DFT results

When BaO6RhS in P312 is calculated with MACE-MPA-0 (machine-learned potential), the bulk modulus is 104 GPa.
We ran vdW-DF2 on OPb in Fm-3m and found that its bulk modulus is 81 GPa. Experiment gives OPb (phase not stated) a bulk modulus of 23.1 GPa.
When La8P2SSeTe4 in C2/m is calculated with PBEsol, the bulk modulus is 70 GPa.
We ran SevenNet-l3i5 (machine-learned potential) on YScCO in P63mc and found that its bulk modulus is 121 GPa.
When Cd5S5SeSn in P3m1 is calculated with MACE-MPA-0 (machine-learned potential), the bulk modulus is 66 GPa.
We ran PBEsol on AuCrFe2N in P4/mmm and found that its bulk modulus is 222 GPa.
When HgInPS in R3m (lattice parameters set to HgInPSe values) is calculated with PBEsol, the bulk modulus is 46 GPa.
We ran PBEsol on Ga3Al2P4Sb in Imm2 and found that its bulk modulus is 77 GPa.
When CuScSe2 in P3m1 is calculated with PET-OMAD-S+D3(BJ) (machine-learned potential), the bulk modulus is 88 GPa.
When CdHg3Se8Zn4 in P3m1 is calculated with SevenNet-0 (machine-learned potential), the bulk modulus is 48 GPa.
When NiPt2Sn in P4/mmm is calculated with r2SCAN, the bulk modulus is 211 GPa.
We ran r2SCAN on CoNi2Sn3 in P-3m1 (on the lattice of CoNi2Al3) and found that its bulk modulus is 458 GPa.
When Mg2MnN4P in Fmm2 is calculated with r2SCAN, the bulk modulus is 164 GPa.
When Hg3S2Se in R3m is calculated with PBEsol, the bulk modulus is 57 GPa.
When CdCl4Ti2 in C2/m (lattice parameters set to Ti2CdBr4 values) is calculated with PBEsol, the bulk modulus is 7 GPa.
When tetragonal perovskite O3SnTi is calculated with SevenNet-l3i5+D3(BJ) (machine-learned potential), the bulk modulus is 68 GPa. Experiment gives O3SnTi (R-3) a bulk modulus of 23 GPa (synchrotron powder diffraction in a diamond anvil cell to 19 GPa).
We ran PBEsol on Al4B3Sb7 in Imm2 and found that its bulk modulus is 68 GPa.
We ran PET-OMAD-S (machine-learned potential) on ScZn4Zr in P6_3mc (lattice parameters set to ScAgZn4 values) and found that its bulk modulus is 113 GPa.
When Bi2PdU in P4/nmm is calculated with PET-OMat-S (machine-learned potential), the bulk modulus is 66 GPa.
We ran r2SCAN on V2MoZrN4 in P-6m2 and found that its bulk modulus is 307 GPa.
When Au2GaSb2 in Cmc2_1 is calculated with SevenNet-l3i5 (machine-learned potential), the bulk modulus is 59 GPa.
When Ta3CrAl2C2 in P3m1 is calculated with PBEsol, the bulk modulus is 200 GPa.
When GaHf6NSc in F-43m is calculated with PET-OMat-S (machine-learned potential), the bulk modulus is 118 GPa.
We ran SevenNet-0 (machine-learned potential) on LuMg2O6Sb in R3 and found that its bulk modulus is 150 GPa.
We ran PET-OMAD-S (machine-learned potential) on AgAu2Sn4 in R-3m and found that its bulk modulus is 73 GPa.
When AuCCa2 in Cmcm is calculated with PET-MAD-S 1.6 (machine-learned potential), the bulk modulus is 56 GPa.
When CoPtCu3Al3 in P4mm (on the lattice of CoPtNi3Al3) is calculated with MACE-MPA-0 (machine-learned potential), the bulk modulus is 209 GPa.
We ran PBEsol on Al2Ge2O7 in C2/m (under an applied pressure of 9 GPa) and found that its bulk modulus is 204 GPa.
When Hf2Se10V2W in P-3m1 is calculated with rVV10, the bulk modulus is 38 GPa.
When ordered Sr0.8Ca0.2O in I4/m is calculated with MACE-MPA-0 (machine-learned potential), the bulk modulus is 88 GPa.
When BiGaHRb in P3m1 is calculated with r2SCAN, the bulk modulus is 24 GPa.
We ran PET-OMat-S (machine-learned potential) on Nb2MoNi in Fm-3m and found that its bulk modulus is 183 GPa.